Simulation summary

## orthorhombic Ni3Fe (#59)
r²SCAN results
density of states within about 0.2 eV of the Fermi energy: 0.691 states/eV per atom
spin polarisation near the Fermi level: -63.35 %
largest on-site spin moment: 3.051 Bohr magnetons
measured: Ni3Fe (Pm-3m): ordered moment 2.97 μB (for Fe, neutron diffraction)

## PdAu2Cu3Sn2 (Pm)
GGA-PBE results
density of states within about 0.2 eV of the Fermi energy: 0.289 states/eV per atom

## trigonal Pt3SeS5 (#156), biaxially strained by +3% in the (0001) plane
GGA-PBE results
remark: doubtful
density of states within about 0.2 eV of the Fermi energy: 0.104 states/eV per atom

## Zr5Al2C3 (R-3m), +3% uniaxial strain along [11-20]
GGA-PBEsol results
density of states within about 0.2 eV of the Fermi energy: 0.303 states/eV per atom
energy relative to the unstrained structure: 11.73 meV atom⁻¹
uniaxial stress (tension positive): 7.608 GPa

## PbC (R-3m)
SCAN results
density of states within about 0.2 eV of the Fermi energy: 0.327 states/eV per atom
Fermi velocity averaged over the Fermi surface: 7.991 10⁵ m/s

## orthorhombic ordered Ta0.5Nb0.5O2 (#65)
GGA-PBEsol results
density of states within about 0.2 eV of the Fermi energy: 0.472 states/eV per atom

## tetragonal NbAl2 (#139), with the lattice vectors of MoAl2
GGA-PBE results
density of states within about 0.2 eV of the Fermi energy: 1.095 states/eV per atom
Fermi velocity averaged over the Fermi surface: 3.186 10⁵ m/s

## trigonal VMo3N4 (#164), biaxially strained by +2% in the (0001) plane
r²SCAN results
density of states within about 0.2 eV of the Fermi energy: 0.421 states/eV per atom
energy relative to the unstrained structure: 15.89 meV atom⁻¹
mean in-plane stress (negative in compression): 12.90 GPa

## trigonal VMoI6 (#162)
RPBE results
density of states within about 0.2 eV of the Fermi energy: 0.553 states/eV per atom
spin polarisation near the Fermi level: 65.07 %
largest on-site spin moment: 1.836 Bohr magnetons

## hexagonal VWS2Se2 (#187), with the lattice vectors of TaWS2Se2
PBE+D3(BJ) results
density of states within about 0.2 eV of the Fermi energy: 0.400 states/eV per atom
spin polarisation near the Fermi level: -50.92 %
largest on-site spin moment: 0.727 Bohr magnetons

## SrRuO3 (I4/mcm), +1% biaxial strain in the (001) plane, other dimensions held
GGA-PBEsol results
density of states within about 0.2 eV of the Fermi energy: 0.551 states/eV per atom
spin polarisation near the Fermi level: -19.87 %
largest on-site spin moment: 0.867 Bohr magnetons
energy relative to the unstrained structure: 2.983 meV atom⁻¹
mean in-plane stress (negative in compression): 3.905 GPa
measured: unstrained SrRuO3 (perovskite, Pnma): ordered moment 1.4 μB (for Ru, neutron diffraction)

## CsCl-type MnRh
GGA-PBE results
remark: doubtful
density of states within about 0.2 eV of the Fermi energy: 0.841 states/eV per atom
Fermi velocity averaged over the Fermi surface: 3.438 10⁵ m/s

## tetragonal Cd (#139)
optB88-vdW results
density of states within about 0.2 eV of the Fermi energy: 0.320 states/eV per atom
Fermi velocity averaged over the Fermi surface: 13.93 10⁵ m/s
G_Hill: 9.32 GPa
VRH Young's modulus: 25.95 GPa
ν_H: 0.393
measured: Cd (A3, P63/mmc): Young's modulus 49.9 GPa; Cd (P63/mmc): shear modulus 24.1 GPa, Poisson's ratio 0.3 (polycrystal, 295 K)

## cubic WS3 (#221)
GGA-PBEsol results
density of states within about 0.2 eV of the Fermi energy: 0.627 states/eV per atom
Fermi velocity averaged over the Fermi surface: 5.487 10⁵ m/s
total energy with respect to the P6/mmm structure: 34.43 meV atom⁻¹

## ReSSe, ultrathin sheet
GGA-PBE results
density of states within about 0.2 eV of the Fermi energy: 0.864 states/eV per atom

## monoclinic ordered NiSi0.25Ge0.75 (#6), +2% uniaxial deformation along [010], cell otherwise fixed
GGA-PBEsol results
density of states within about 0.2 eV of the Fermi energy: 0.299 states/eV per atom
uniaxial stress (tension positive): 4.147 GPa